With r2SCAN+D3(BJ), we obtain for an isolated sheet of ordered SnS1.6Se0.4 in C2/m (2-layer stack) a computed smallest direct gap of 1.336 eV.
With hybrid DFT (HSE06), we obtain for the lanthanum lutetium aluminum oxide LaLu2AlO6 in Pmn21 a computed smallest direct gap of 5.216 eV.
With hybrid DFT (HSE06), we obtain for the (001) face of yttrium silver tin telluride YAgSnTe3 in P21/m (9.4-Å-thick slab) a computed smallest direct gap of 1.986 eV.
Calculations on an isolated sheet of indium zirconium iodide In2ZrI6 in R-3 (4-layer stack) with hybrid DFT (HSE06) yield a computed smallest direct gap of 1.988 eV.
With WC, we obtain for a (110)-oriented ordered Sn0.75Ge0.25Se surface in P2/c (10.5-Å-thick slab) a computed smallest direct gap of 0.482 eV.
With r2SCAN+SOC, we obtain for the (11-20) face of calcium mercury bromide CaHgBr2 in R-3m (8.3-Å-thick slab) a computed smallest direct gap of 3.140 eV.
With TASK, we obtain for lithium magnesium nitride (LiMgN) in F-43m a computed smallest direct gap of 4.242 eV. In the lab, LiMgN (alloy, Fm-3m) shows a band gap of 3.2 eV (photoacoustic spectroscopy).
Calculations on the (11-20) face of lithium barium aluminum fluoride LiBaAlF6 in P312 (7.7-Å-thick slab) with DFT-PBEsol yield a computed smallest direct gap of 6.040 eV.
With BLYP, we obtain for Al2O3 in P21/c a computed smallest direct gap of 4.715 eV. When Al2O3 (R-3c) is measured, the band gap is 9.0 eV.
With MVS, we obtain for the (110) face of vanadium(III) nitride (VN) in I41md (6.6-Å-thick slab) a computed smallest direct gap of 0.229 eV.
Calculations on PBr5 in Pbcm with HISS+SOC yield a computed smallest direct gap of 3.075 eV.
Calculations on the (010) surface of Fr2Na3I5 in C2/m (4.9 Å film) with HSE03 yield a computed smallest direct gap of 4.295 eV.
Calculations on the (010) surface of YAlN2 in Pna21 (10.5 Å film) with HISS+SOC yield a computed smallest direct gap of 3.491 eV.
Calculations on the (100) surface of Sc4GeO8 in C2/m (5.0 Å film) with DFT (r2SCAN) yield a computed smallest direct gap of 3.576 eV.
With DFT-PBEsol, we obtain for RbCdGeAs2 in P-1 a computed smallest direct gap of 0.761 eV.
Calculations on the (10-11) face of strontium silver telluride SrAg2Te2 in P-3m1 (14.2-Å-thick slab) with HISS yield a computed smallest direct gap of 2.277 eV.
Calculations on ordered Hf0.25Zr0.25Ti0.5S2 in C2/m with HISS yield a computed smallest direct gap of 1.543 eV and a hole mass (harmonic mean over directions) of 0.334 m_e.
Calculations on a (001)-oriented B-type yttrium sesquioxide surface (22.5-Å-thick slab) with DFT-PBEsol yield a computed smallest direct gap of 1.015 eV. As measured, bulk Y2O3 (bixbyite, Ia-3) has a band gap of 5.5 eV.
With HLE16, we obtain for a (11-20)-oriented ordered Rb0.5K1.5NaAs surface in P3m1 (10.6-Å-thick slab) a computed smallest direct gap of 0.747 eV.
Calculations on a (11-20)-oriented Ge6SiC surface in R3m (9.5-Å-thick slab) with HISS yield a computed smallest direct gap of 0.576 eV.
With hybrid DFT (HSE06), we obtain for the (0001) surface of Ba3RuN3 in P63/m (10.9 Å film) (remark: doubtful: the gap is so narrow that the bands may be crossed or inverted) a computed smallest direct gap of 0.086 eV.
With HISS, we obtain for red copper oxide (Cu2O) in P43212 a computed smallest direct gap of 1.653 eV. In the lab, Cu2O (Pn-3m) shows a band gap of 2.0 eV (0 K).
With hybrid DFT (HSE06), we obtain for the (110) face of yttrium molybdenum nitride YMoN3 in P21/m (11.9-Å-thick slab) a computed smallest direct gap of 2.453 eV.
With hybrid DFT (HSE06), we obtain for ordered Cd0.6Hg0.4S0.6Se0.4 in C2 a computed smallest direct gap of 1.115 eV.